Calculated properties

Al₃BiAsSb (space group P3m1) by PET-OMat-S (machine-learned potential) -> volume 29 Å³ per atom
CaAu₂Cd (space group Fm3̄m), fixed CaPd₂Cd cell by PET-OMat-S (machine-learned potential) -> Hill-averaged shear modulus GH 24.69 GPa, VRH-averaged elastic modulus E 68.76 GPa, stiffness matrix element C11 118.7 GPa, stiffness matrix element C12 100.2 GPa, stiffness matrix element C44 46.43 GPa, Poisson's ratio from the Hill-averaged bulk and shear moduli 0.392
InGaSb2 (space group F-43m) by PBE (remark: doubtful: it includes the strain energy of another functional's geometry) -> formation enthalpy -0.1 eV atom⁻¹
ordered BaZr₀.₅Ti₀.₅O₃ (space group Fm3̄m), biaxial ε∥ = +1.5%, (001) plane by SCAN -> computed minimum direct band gap 2.701 eV
θ-TaN by rSCAN -> volume 11 Å³ per atom; vs experiment: volume 10.78 Å³/atom (diffraction)
Nb₂CN (space group P4/mmm), shear strain of +3% between the [001] and [110] directions by PBE (remark: doubtful: the differences between the cells may be largely numerical noise or rounding) -> N(E) within ~0.2 eV of EF 0.455 states/eV per atom
ordered RuP₀.₅As₀.₅ (space group Pmc2₁) by PBE -> maximum first-shell bond length around ruthenium 2.580 Å
Au₅Cu₃Sn₈ (space group C2/m) by PBE -> Debye temperature (elastic) 188.7 K